| Formula | Space group | Method | Remark | Formation energy per atom [eV per atom] | measured |
|---|---|---|---|---|---|
| Cd3SiS | P3m1 | r2SCAN+SOC | doubtful: it includes the strain energy of another functional's geometry | 0.06 | - |
| CuLaNb2O7 | I-4m2 | SevenNet-l3i5 (machine-learned potential) | - | -2.45 | - |
| rock-salt ZrN | Fm-3m | DFT (PBEsol) | - | -1.96 | formation enthalpy = -87 kcal/mol (298 K) |
| Cr2TaNbO8 | Imm2 | SCAN | doubtful: it includes the strain energy of another functional's geometry | -2.81 | - |
| CoRu2Ni | Cm | optB88-vdW | - | 0.13 | - |
| Ga3Al4PAs6 | Cm | AM05 | doubtful: it includes the strain energy of another functional's geometry | -0.40 | - |
| Sr2RuSnO6 | P4/mmm | SevenNet-0 (machine-learned potential) | - | -1.98 | - |
| NaSbTe2 | P3m1 | PBE+D3(BJ) | - | -0.25 | - |
| HfSTe | P-6m2 | optB88-vdW | doubtful: it includes the strain energy of another functional's geometry | -1.09 | - |
| CuNi3In2 | P-6m2 | RPBE | - | -0.05 | - |
| LiNiGa2 | Fm-3m | DFT (PBEsol) | - | -0.41 | - |
| Cd2ZnO3 | Immm | MACE-MPA-0 (machine-learned potential) | - | -1.21 | - |
| Ho2Y3Fe5Al | Cmcm | DFT (PBE) | - | -0.10 | - |
| Ba2LaRuO6 | R-3 | SevenNet-l3i5 (machine-learned potential) | - | -2.37 | - |
| InGaS2 | I222 | DFT (PBEsol) | - | -0.46 | - |
| BiNbC2 | P3m1 | PET-OMat-S (machine-learned potential) | doubtful: it includes the strain energy of another functional's geometry | 0.77 | - |
| PbHf2SiO8 | Imm2 | DFT (PBEsol) | - | -2.62 | - |
| magnesium aluminum oxide | I4/mmm | SevenNet-l3i5 (machine-learned potential) | - | -1.91 | MgAl2O4 (spinel, Fd-3m): formation enthalpy = -2299.3 kJ/mol (298 K) |
| tungsten phosphide | P6_3/mmc | DFT (PBE) | - | -0.34 | - |
| YTaO4 | P21/c | RPBE | doubtful: it includes the strain energy of another functional's geometry | -3.10 | YTaO4 (M' monoclinic, P2/c): formation enthalpy = -2067 kJ/mol (powder, 298 K, oxide melt solution calorimetry with literature oxide enthalpies) |
| Ti3Fe2Ge | Fd-3m | DFT (PBE) | - | -0.42 | - |
| La2Ag4InGa | R-3m | r2SCAN+D3(BJ) | doubtful: it includes the strain energy of another functional's geometry | -0.33 | - |
| PdGe2 | I4/mcm | WC | - | -0.21 | - |
| G-phase Sc6Ni16Si7 | - | DFT (PBE) | - | -0.76 | - |